First-principles data

## chalcopyrite silver gallium telluride
PBEsol results
formation energy: -0.2 eV per atom
measured: formation enthalpy -140.2 kJ/mol, or -0.3633 eV/atom

## SrCa3Te2S2 (Cmmm), +0.75% biaxial strain in the (001) plane
r2SCAN results
remark: without LO-TO splitting
highest zone-center phonon frequency: 260 cm⁻¹

## CuSn2Sb (R-3m)
PBEsol results
density: 7.560 g/cm³
mean distance to the nearest neighbour: 2.776 Å
lattice constant a: 4.088 Å
lattice constant c: 19.25 Å
mean distance from the Cu site to its 6 nearest neighbours: 2.685 Å

## RbLaF<sub>4</sub> (P4/mmm, #123)
TM results
formation energy: -3.8 eV per atom

## BaSrCa<sub>2</sub>O<sub>4</sub> (Cmmm, #65)
HSE06 results
density: 4.589 g/cm³
mean distance to the nearest neighbour: 2.527 Å
lattice constant a: 7.243 Å
lattice constant b: 10.21 Å
lattice constant c: 3.611 Å
mean distance from Sr to its 6 nearest neighbours: 2.501 Å

## K<sub>3</sub>BAsP (Cc, #9)
r2SCAN+D3(BJ)-ATM results
highest zone-centre vibration of the computed cell: 1085 cm⁻¹
energy of mixing from K3BP2 and K3BAs2 in the C2/c structure: -0.205 meV/atom

## AgAl<sub>3</sub> (Pmmm, #47)
LDA results
lowest optical phonon at the zone centre (negative if imaginary): 95.67 cm⁻¹

## Lu<sub>2</sub>Mn<sub>3</sub>Fe (R-3m, #166)
PBEsol results
formation energy: -0.1 eV per atom

## AlInSi<sub>2</sub>S<sub>6</sub> (Cm, #8)
r2SCAN+D3(BJ) results
computed band gap: 1.4 eV

## TaRuAs (F-43m, #216)
LDA results
elastic constant C44: 85.53 GPa
Poisson's ratio (Hill average): 0.351
longitudinal speed of sound in a polycrystal: 5.202 km/s
transverse speed of sound in a polycrystal: 2.491 km/s
elastic Debye temperature: 325.0 K

## CdMg<sub>3</sub>S<sub>2</sub>Te<sub>2</sub> (Pm, #6)
PBEsol results
remark: doubtful
static dielectric constant: 9

## TaWCu2 (Pm)
PET-OMat-S (machine-learned potential) results
shear modulus (Hill average): 50.39 GPa
Young's modulus (Hill average): 139.4 GPa
Poisson's ratio (Hill average): 0.383
longitudinal speed of sound in a polycrystal: 4.350 km/s
transverse speed of sound in a polycrystal: 1.892 km/s
elastic Debye temperature: 260.9 K

## Sc<sub>2</sub>TiPt<sub>3</sub> (Immm, #71)
SevenNet-l3i5 (machine-learned potential) results
volume: 18 Å³ per atom

## Au<sub>2</sub>ZnSnS<sub>3</sub>Se (P1, #1)
HSE06 results
computed band gap: 2.1 eV

## Sc<sub>2</sub>InGaN<sub>4</sub> (P4mm, #99)
evGW0@r2SCAN results
computed band gap: 1.7 eV

## galena (PbS) (Fm-3m), +1.5% shear strain between [110] and [001]
LDA results
remark: without LO-TO splitting
highest zone-center phonon frequency: 81 cm⁻¹
measured: unstrained PbS (Fm-3m): highest zone-centre phonon 65 cm⁻¹ (at 300 K)

## CaRu<sub>2</sub>GeAs (I4mm, #107), under biaxial strain of +0.5% in the (100) plane
r2SCAN-L results
density of states within about 0.2 eV of the Fermi level: 0.558 states/eV per atom
energy relative to the unstrained cell: 0.293 meV/atom
mean in-plane stress, positive in tension: 0.861 GPa

## FePtCu<sub>2</sub> (P4mm, #99), keeping the FeNiCu<sub>2</sub> lattice
PBEsol results
remark: without LO-TO splitting
highest zone-center phonon frequency: 329 cm⁻¹

## K<sub>2</sub>MnCl<sub>4</sub>Br<sub>2</sub> (I4/mmm, #139)
MN15-L results
net magnetic moment: 0.3 μB per atom

## Na<sub>2</sub>ZnGeCl<sub>6</sub> (R3, #146)
HSE06 results
computed band gap: 4.7 eV

## SrBrI (C2/m, #12)
r2SCAN+rVV10 results
density: 3.949 g/cm³
mean distance to the nearest neighbour: 3.125 Å
lattice constant a: 15.13 Å
lattice constant b: 4.662 Å
lattice constant c: 8.016 Å
β of the conventional cell: 118.8 °

## HfTaNi4Si4 (Cmmm), at 15 GPa
r2SCAN+rVV10 results
volume: 12 Å³ per atom

## Sc<sub>2</sub>PdAu (Fm-3m, #225)
r2SCAN results
density of states within about 0.2 eV of the Fermi level: 0.681 states/eV per atom
mean Fermi velocity: 5.796 10⁵ m/s

## Ta<sub>2</sub>NbVN<sub>4</sub> (Pmm2, #25)
HSEsol results
computed band gap: 0.0 eV